Computed values

At the PBEsol+SOC level, LaCrH6 in R-3m shows a largest single-site spin moment (m_max) of 2.705 Bohr magnetons and a max. abs. orbital moment on a single atom of 0.018 Bohr magnetons.

According to sX-LDA, TlCdCrCl6 in P312 has a largest single-site spin moment (m_max) of 3.255 Bohr magnetons.

At the LDA level, CuMnO2 in P-1 (+1% biaxial strain in the (001) plane) shows a largest single-site spin moment (m_max) of 3.780 Bohr magnetons. Measurements on unstrained CuMnO2 (triclinic, magnetically ordered, P-1) find an ordered moment of 3.05 μB (powder, for Mn, earlier neutron diffraction).

According to r2SCAN, Sr2CuF6 in Cmce (uniaxial [100] strain of -0.5%) has a largest single-site spin moment (m_max) of 0.749 Bohr magnetons, an E_strain of 0.150 meV per atom and a longitudinal stress in uniaxial tension (+) or compression (−) of -0.497 GPa.

At the HSE06 level, Ba2LaRhO6 in C2/m shows a largest single-site spin moment (m_max) of 1.291 Bohr magnetons.

At the HSE12s level, Mg3Mn3Se2Te4 in P3m1 shows a largest single-site spin moment (m_max) of 4.596 Bohr magnetons.

At the PBEsol level, Pt2FeNi2Si2 in C2/m (spins up-up-down) shows a largest single-site spin moment (m_max) of 1.829 Bohr magnetons, an electronic density of states near the Fermi level (within about 0.4 eV) of 0.789 states/eV per atom and a spin polarisation near the Fermi level of -11.04 %.

At the PBEsol level, LiLuNiSi in F-43m (on the lattice of LiScNiSi) shows a largest single-site spin moment (m_max) of 0.000 Bohr magnetons, a Poisson's ratio (Hill) of 0.264, a longitudinal sound velocity v_l (polycrystalline) of 5.574 km s⁻¹, an aggregate shear-wave velocity V_S of 3.157 km s⁻¹ and a Debye temperature from elastic constants of 446.0 K.

According to HSE06, monoclinic FeNbO4 in P2/c (-1% biaxial strain in the (001) plane) has a largest single-site spin moment (m_max) of 4.235 Bohr magnetons.

According to LDA (VWN), MnRh2S4 in Fd-3m has a largest single-site spin moment (m_max) of 3.803 Bohr magnetons.

At the r2SCAN level, CdCr2VO6 in R3 shows a largest single-site spin moment (m_max) of 2.606 Bohr magnetons.

According to WC, MoAg2 in Immm (remark: doubtful) has a largest single-site spin moment (m_max) of 0.880 Bohr magnetons.

At the HSE06 level, K2PdCu2Cl8 in C2/m shows a largest single-site spin moment (m_max) of 0.651 Bohr magnetons.

According to r2SCAN+rVV10, Na2MnF6 in P-31m (opposite spins on successive (11-20) layers) has a largest single-site spin moment (m_max) of 2.571 Bohr magnetons and an energy relative to the FM-initialized state of -0.16 meV per Mn atom.

At the HSE06+D3 level, C16H28CuN2O2 in C2/c (-0.75% biaxial strain in the (100) plane) shows a largest single-site spin moment (m_max) of 0.692 Bohr magnetons.

At the PBEsol level, Y2MnZrS6 in R3 (+0.8% equibiaxial strain in (10-10)) shows a largest single-site spin moment (m_max) of 4.169 Bohr magnetons, an E_strain of 0.720 meV per atom and a mean in-plane stress (negative in compression) of 0.709 GPa.

According to r2SCAN, Pd6Ni in C2/m has a largest single-site spin moment (m_max) of 1.227 Bohr magnetons.

At the HISS level, SrCoF6 in R-3m (remark: doubtful: the run may have ended in a false, metastable or unconverged electronic or spin state) shows a largest single-site spin moment (m_max) of 2.890 Bohr magnetons.

At the MS2 level, SrBiFeZrO6 in R3 (remark: not the ground state) shows a largest single-site spin moment (m_max) of 0.867 Bohr magnetons.

At the BEEF-vdW level, Zr2TiVS8 in P-3m1 (at 2 GPa) shows a largest single-site spin moment (m_max) of 1.168 Bohr magnetons.

At the AK13 level, Ba6Ni5O15 in R32 (-1% biaxial strain in the (10-10) plane) shows a largest single-site spin moment (m_max) of 1.607 Bohr magnetons.

At the r2SCAN level, NiCO3 in R-3c (+1% uniaxial strain along [1-100]) (remark: not the ground state) shows a largest single-site spin moment (m_max) of 1.706 Bohr magnetons, an E_strain of 0.618 meV per atom and a longitudinal stress in uniaxial tension (+) or compression (−) of 2.426 GPa. In experiments on NiCO3 (R-3c), the ordered moment is 1.9 μB (for Ni, at 4.5 K, by neutron diffraction, on a powder).

At the LDA level, C10H2CuF12O4 in P-1 (under 3 GPa pressure) shows a largest single-site spin moment (m_max) of 0.534 Bohr magnetons.

According to WC, spinel Ni2GeO4 (under 5 GPa pressure) has a largest single-site spin moment (m_max) of 1.572 Bohr magnetons. Experiment gives Ni2GeO4 (cubic, Fd-3m) at ambient pressure an ordered moment of 2.2 μB (for Ni, 4.2 K).